Compound, Space group, Case, Theory, Remark, Result, measured
Sc3GaN4, Pmmm, "+2.4% biaxial strain in the (010) plane, other dimensions held", HSE06, -, theoretical bandgap energy 1.6 eV, -
tetragonal Pt2Ta, I4/mmm, -, SCAN, -, volume per atom 16 Å^3/atom, Pt2Ta (Cmcm): volume 15.90 Å³/atom (diffraction)
MgYCu2, Fm-3m, on the lattice of MgYAu2, HISS, -, theoretical bandgap energy 0.0 eV, -
tetragonal CuAu, I4_1/amd, -, EAM (force field), -, volume per atom 14 Å^3/atom, CuAu (P4/mmm): volume 14.39 Å³/atom (diffraction)
Ti4C3O, Cmmm, -, r2SCAN+rVV10, -, N(E) within ~0.2 eV of EF 0.306 states/eV per atom, -
hexagonal ZnTiGe, P-6m2, -, MS2, -, formation energy from the elements -0.3 eV/atom, -
tetragonal ordered Rb0.5Na0.5CdP, P4mm, -, PBEsol, -, formation energy from the elements -0.3 eV/atom, -
tetragonal LiZr5, P4/mmm, -, PET-MAD-S 1.6 (machine-learned potential), -, volume per atom 22 Å^3/atom, -
cubic NiPdSb, F-43m, -, LDA, -, volume per atom 16 Å^3/atom, -
cubic InCoTi2, F-43m, -, PBEsol, -, lowest zone-centre optic mode frequency (negative when imaginary) 158.0 cm^-1, -
6H-SiC, P63mc, at 2.5 GPa, HSE06, -, theoretical bandgap energy 2.9 eV, "SiC (6H, P63mc) at ambient pressure: band gap 3.0 eV (300 K)"
cubic AlSrF6, Fm-3m, -, SevenNet-l3i5 (machine-learned potential), -, volume per atom 19 Å^3/atom, -
NaMgAgF6, P312, on the lattice of NaMgCuF6, HSE06, "doubtful: a missing or small moment may come from starting with too little spin, or none", N(E) within ~0.2 eV of EF 1.006 states/eV per atom, -
orthorhombic Ni2Nb, Cmcm, -, MN12-SX, -, theoretical bandgap energy 0.0 eV, -
tetragonal ordered Rb0.5K0.5HCl2, I422, -, r²SCAN, -, volume per atom 25 Å^3/atom, -
rhombohedral GaHgSSe, R3m, -, HSE06+D3(BJ), -, theoretical bandgap energy 0.0 eV, -
tetragonal ordered Sr0.75Ca0.25F2, I4/mmm, -, r2SCAN+D3(BJ)-ATM, -, volume per atom 15 Å^3/atom, -
orthorhombic AuScTe3, Cmc2_1, -, rVV10, -, volume per atom 29 Å^3/atom, -
rhombohedral La2SeF2Cl2, R-3m, -2.4% [1-100] uniaxial strain, PET-MAD-S 1.6+D3(BJ) (machine-learned potential), -, strain energy 3.814 meV/atom; uniaxial normal stress (compression negative) -2.348 GPa, -
orthorhombic VTiTaSi6, Fmm2, -, HSE06, -, N(E) within ~0.2 eV of EF 0.328 states/eV per atom, -
T′-CuLa2O4, -, +2% (110) biaxial strain, HISS, -, lowest zone-centre optic mode frequency (negative when imaginary) 113.3 cm^-1, -
K2SCl6, Fm-3m, -, r²SCAN, -, volume per atom 26 Å^3/atom, -
Mg4In3Ga, P4/mmm, -, HSE03, -, theoretical bandgap energy 0.0 eV, -
Ta5Ru, Cmmm, +3% uniaxial strain along [100], PBEsol, without LO-TO splitting, highest phonon wavenumber at q = 0 (without LO–TO splitting) 200 cm^-1, -